PbSnGe$_2$ in Pmm2, #25, -2.4% biaxial strain in the (100) plane by PBEsol → lowest ω$_{opt}$(Γ) (< 0 if imaginary) 17.87 cm-1
Pb$_2$ZrTiO$_6$ (lead zirconate titanate 50/50) in P4/mmm, #123 by mBJ (remark: doubtful) → average electron effective mass 1.05 m_0
BiNi$_2$Br in P-4m2, #115 by PET-OMat-S (machine-learned potential) → lowest ω$_{opt}$(Γ) (< 0 if imaginary) 60.25 cm-1
SnSrO$_2$, freestanding sheet by PBEsol → avg. NN distance r$_{NN}$ 2.193 Å, distance between the outermost atomic planes 2.279 Å, cell parameter a 4.386 Å, unit cell dimension b 11.31 Å, average nearest-neighbor distance at the 4-coordinate Sr site 2.379 Å
SnTaCa$_2$O$_6$ in P4/mmm, #123 by PBE → E$_{form}$ -2.4 eV atom⁻¹
VTa$_3$O$_{10}$ in Pm, #6 by LDA (remark: doubtful) → average electron effective mass 1.66 m_0
NbScN$_2$Br$_2$, freestanding sheet by TPSS (remark: doubtful) → E$_{vac}$ − E$_{CBM}$ 6.1 eV
ZrSnS3Se in P3m1, +0.75% biaxial strain in the (0001) plane by rev-vdW-DF2 → V/N 24 A^3/atom
PtSiCSn in P3m1, #156, +1.5% biaxial strain in the (0001) plane by optB88-vdW → V/N 17 A^3/atom
CaNa$_2$OF$_2$ in P4/mmm, #123 by GW (G₀W₀@PBE) → computed minimum direct band gap 4.514 eV
Ga$_2$AlP$_3$ in I-4m2, #119 by SevenNet-0 (machine-learned potential) → V/N 21 A^3/atom
Cu$_4$ZrLu$_2$Ca in R-3m, #166, -1.5% uniaxial strain along [0001] by PBE → average transverse strain 0.380 %
Ga$_4$TeSe$_2$S in Cm, #8, +1.2% biaxial strain in the (001) plane by rev-vdW-DF2 → V/N 25 A^3/atom
Mo$_2$FeB$_2$ (molybdenum iron boride) in P4/mbm, #127, +1% uniaxial strain along [100] by PBE → magnetic moment 0.4 Bohr magnetons per atom
Sr2Mn2O5 in Pbam, spins ferromagnetic by PBEsol → magnetic moment 0.9 Bohr magnetons per atom
TiSiO$_4$ (titanium orthosilicate) in P6$_3$mc, #186 by HSE03 → computed minimum direct band gap 5.377 eV
GaInAs$_2$ in R-3m, #166, on the lattice of InGaSb2 by LAK → density of states within about 0.2 eV of the Fermi energy 0.681 states/eV per atom
Ta$_2$Nb$_2$AsBi$_3$ in C2, #5, +2% biaxial strain in the (001) plane by PBE → density of states within about 0.2 eV of the Fermi energy 0.298 states/eV per atom
PdNi3Si2 in P-3m1, at 6 GPa by MACE-MPA-0 (machine-learned potential) → V/N 11 A^3/atom
CaCuOSe in Cmcm by PBEsol (remark: doubtful: it includes the strain energy of another functional's geometry) → E$_{form}$ -1.4 eV atom⁻¹
MgPtSe$_2$ in C2/m, #12 by PET-MAD-S 1.6 (machine-learned potential) → lowest ω$_{opt}$(Γ) (< 0 if imaginary) 94.98 cm-1
monoclinic dirubidium molybdate, +1% uniaxial strain along [100] by MACE-MPA-0 (machine-learned potential) → V/N 22 A^3/atom [experiment: unstrained Rb2MoO4 (C2/m): volume = 20.24 Å³/atom (diffraction)]
In3GaSe4 in P3m1, -1% uniaxial strain along [11-20] by PBE+D3(BJ) → V/N 28 A^3/atom
Zn$_3$CdO$_4$ in Cm, #8, -1% biaxial strain in the (100) plane by PBEsol → cell parameter a 22.45 Å, unit cell dimension b 3.269 Å, lattice parameter c 5.739 Å, mass density 6.071 g cm⁻³, avg. NN distance r$_{NN}$ 1.988 Å, smallest first-neighbour distance of cadmium 2.147 Å